Calculated properties

WTiCaBa<sub>3</sub>O<sub>9</sub> (space group P6<sub>3</sub>mc) was studied in HSE06, where its calculated least direct gap equals 4.42 eV, its calculated band gap with spin-orbit coupling equals 4.35 eV and its calculated least direct gap with spin-orbit coupling equals 4.35 eV.
LuBr<sub>3</sub> (space group R-3) was studied in HSE06, where its calculated least direct gap equals 5.47 eV, its calculated band gap with spin-orbit coupling equals 5.05 eV and its calculated least direct gap with spin-orbit coupling equals 5.39 eV.
Pb<sub>2</sub>SbI (space group R-3m) was studied in HSE06, where its calculated least direct gap equals 0.24 eV and its calculated band gap with spin-orbit coupling equals 0.00 eV.
Within HSE06, K3LiMg2Cl8 (space group P-3m1) is found to have a calculated least direct gap of 6.31 eV and a calculated band gap with spin-orbit coupling of 6.31 eV.
Within HSE06, In<sub>2</sub>O<sub>3</sub> (space group Pbca) is found to have a calculated least direct gap of 2.61 eV and a calculated band gap with spin-orbit coupling of 2.61 eV. In the lab, In2O3 (Ia-3) shows an optical gap of 3.7 eV (roughly, the onset of strong absorption, above a weak onset, at an unstated temperature). In the lab, In2O3 (cubic, Ia-3) shows a band gap of 2.8 eV (direct).
ordered CdSe<sub>0.5</sub>S<sub>0.5</sub> (space group P-4m2) was studied in GW (G0W0 from r²SCAN), where its calculated least direct gap equals 2.02 eV, its quasiparticle weight at valence top equals 0.77, its quasiparticle weight at conduction bottom equals 0.80, its calculated band gap with spin-orbit coupling equals 1.94 eV and its calculated least direct gap with spin-orbit coupling equals 1.94 eV.
AgBa<sub>2</sub>SbO<sub>6</sub> (space group I4/m) was studied in HSE06, where its calculated least direct gap equals 2.04 eV, its calculated band gap with spin-orbit coupling equals 1.86 eV and its calculated least direct gap with spin-orbit coupling equals 2.04 eV.
ErNaS<sub>2</sub> (space group R-3m) was studied in HSE06 (remark: 4f levels left out), where its calculated least direct gap equals 4.21 eV.
Within r²SCAN+rVV10, Ba3EuI8 (space group I4/mmm) is found to have a calculated least direct gap of 1.43 eV and a calculated band gap with spin-orbit coupling of 1.15 eV.
WSr<sub>3</sub>O<sub>5</sub>Cl<sub>2</sub> (space group Cmcm) was studied in HSE06, where its calculated least direct gap equals 5.13 eV, its calculated band gap with spin-orbit coupling equals 5.12 eV and its calculated least direct gap with spin-orbit coupling equals 5.12 eV.
Within HSE06, NdOBr (space group P4/nmm) (remark: 4f levels left out) is found to have a calculated least direct gap of 5.65 eV.
Within HSE06, AlGdCaO<sub>4</sub> (space group I4mm) is found to have a calculated least direct gap of 4.98 eV. When AlGdCaO4 (I4/mmm) is measured, the band gap is 4.5 eV (single crystal).
Within r²SCAN+rVV10, In<sub>2</sub>CdHgI<sub>4</sub> (space group C2/m) is found to have a calculated least direct gap of 1.60 eV and a calculated band gap with spin-orbit coupling of 0.98 eV.
Within HSE06, Na$_{4}$O$_{6}$SbSc (space group C2, No. 5) is found to have a calculated least direct gap of 4.96 eV, a calculated band gap with spin-orbit coupling of 4.85 eV and a calculated least direct gap with spin-orbit coupling of 4.96 eV.
quartz (SiO<sub>2</sub>) (space group P3<sub>2</sub>21) was studied in HSE06, where its calculated least direct gap equals 8.08 eV and its calculated band gap with spin-orbit coupling equals 7.78 eV. As measured, it has a band gap of 9.0 eV (quartz, approximate). As measured, SiO2 (P42/mnm) has an optical gap of 8.75 eV (single crystal, 290 K, optical absorption threshold).
Bi3WO7 (space group C2) was studied in r²SCAN+U, where its calculated least direct gap equals 1.68 eV and its calculated band gap with spin-orbit coupling equals 1.24 eV.
Within HSE06, AlKRb<sub>2</sub>H<sub>6</sub> (space group Fm-3m) is found to have a calculated least direct gap of 4.37 eV and a calculated band gap with spin-orbit coupling of 3.98 eV.
CeLiCsS<sub>3</sub> (space group P2<sub>1</sub>/m) was studied in HSE06, where its calculated least direct gap equals 2.33 eV and its calculated band gap with spin-orbit coupling equals 2.14 eV.
Ti<sub>5</sub>VP<sub>6</sub>O<sub>24</sub> (space group P1) was studied in HSE06, where its calculated least direct gap equals 1.45 eV.
Within HSE06, HgZnNiF6 (space group P-31c) is found to have a calculated least direct gap of 3.65 eV and a calculated band gap with spin-orbit coupling of 3.58 eV.
Within HSE06, C<sub>32</sub>H<sub>30</sub>Cl<sub>2</sub>N<sub>6</sub>Pd (space group C2) is found to have a calculated least direct gap of 4.42 eV and a calculated band gap with spin-orbit coupling of 4.36 eV.
Within HSE06, LiNaBrCl (space group P6<sub>3</sub>mc) is found to have a calculated least direct gap of 6.25 eV, a calculated band gap with spin-orbit coupling of 6.12 eV and a calculated least direct gap with spin-orbit coupling of 6.12 eV.
BaCo(PO4)F (space group P212121) was studied in HSE06, where its calculated least direct gap equals 4.84 eV.
Within HSE06, CuAgPO<sub>4</sub> (space group I-4) is found to have a calculated least direct gap of 2.72 eV.